crystal & space group & system & experiment & method & result \\
\hline
melonite (NiTe2) & - & - & formation enthalpy -21 kcal/mol, or -0.304 eV/atom (298 K) & r2SCAN+rVV10 & formation energy per atom -0.2 eV atom⁻¹ \\
TiCs2Cl4 & Pnma, orthorhombic & - & - & r2SCAN+U & V/N 36 Å³ per atom \\
MoSn7Cd8Cu16Te24Se7Br & Cm, monoclinic & - & - & r2SCAN+rVV10 & modulus of rigidity (G) 18 GPa; Young's modulus of elasticity 49 GPa \\
CsSi2P3 & P-4m2, tetragonal & - & - & r2SCAN+rVV10 & net spin moment 0.0 μ_B/atom \\
Al9Co2K & P6/mmm, hexagonal & hydrogen interstitial & - & r²SCAN & binding energy of a single interstitial H atom 0.25 eV; effective volume of one added hydrogen atom 3.7 Å3; total magnetic moment of the cell with one extra H atom relative to the pristine cell 0.00 μB \\
Pa3CsO2N4 & C2/m, monoclinic & - & - & HSE & calculated energy gap 2.7 eV \\
Sc6Na2S9 & P-31m, trigonal & - & - & r²SCAN & theoretical density 2.89 g cm⁻³; energy relative to competing phases 37 meV atom⁻¹; cohesive energy 5.20 eV atom⁻¹; electronic density of states at the Fermi level N(EF) 0.29 per eV per atom \\
NaBiTi2O6 & I4mm & - & Na0.5Bi0.5TiO3 (alloy, R3c): optical gap 3.03 eV (ceramic, direct-gap Tauc plot, UV-visible Tauc plot) & HSE & calculated energy gap 3.9 eV \\
Sb8Te & P-3m1, trigonal & - & - & r2SCAN+D4 & formation energy per atom 0.0 eV atom⁻¹ \\
SrCaSeS & R3m & - & - & r2SCAN+rVV10 & calculated energy gap 2.6 eV \\
marcasite-type RuAs2 & - & - & - & HSE & calculated minimum vertical gap between the valence and conduction bands 1.55 eV \\
Zr3HfLiNaN6 & P3112, trigonal & - & - & r²SCAN & net spin moment 0.0 μ_B/atom \\
Li8Ca5MgSi4N12 & C2/m & (112) surface & - & r²SCAN & surface formation energy 1.1 J m⁻² \\
PdBa2O3 & Immm, orthorhombic & - & - & DD-r2SCANH with spin-orbit coupling & calculated energy gap 2.1 eV \\
NaInS2 & R-3m & - & volume 20.76 Å³/atom (diffraction) & r²SCAN & V/N 21 Å³ per atom \\
cubic perovskite RbMgF3 & Pm-3m & - & - & r²SCAN & modulus of rigidity (G) 50 GPa; Young's modulus of elasticity 122 GPa \\
orthorhombic Y2Mo3O12 & Pbcn & - & Y2Mo3O12 (P-421m): volume 16.54 Å³/atom (293 K, diffraction) & GGA-PBEsol & V/N 21 Å³ per atom \\
ZnBaLi4 & Pmmm, orthorhombic & - & - & r²SCAN & V/N 26 Å³ per atom \\
(211)-oriented V3NiO6 surface & Ia-3, cubic & - & - & r²SCAN & surface formation energy 1.3 J m⁻² \\
(110)-oriented AlPtNb surface & Cmcm, orthorhombic & - & - & r²SCAN & surface formation energy 2.3 J m⁻² \\
(0001)-oriented Pt2Li surface & P-3m1, trigonal & - & - & r2SCAN+rVV10 & E_vac − EF 5.9 eV \\
RhW & Pnma, orthorhombic & - & - & r2SCAN, from the Fermi surface & ⟨ωp⟩ 4.33 eV \\
Ti4GaGe2SbO16 & Pmma, orthorhombic & - & - & r2SCAN+rVV10 & calculated energy gap 1.8 eV \\
Ta7O13N3 & R3m & - & - & HSE & calculated energy gap 3.6 eV \\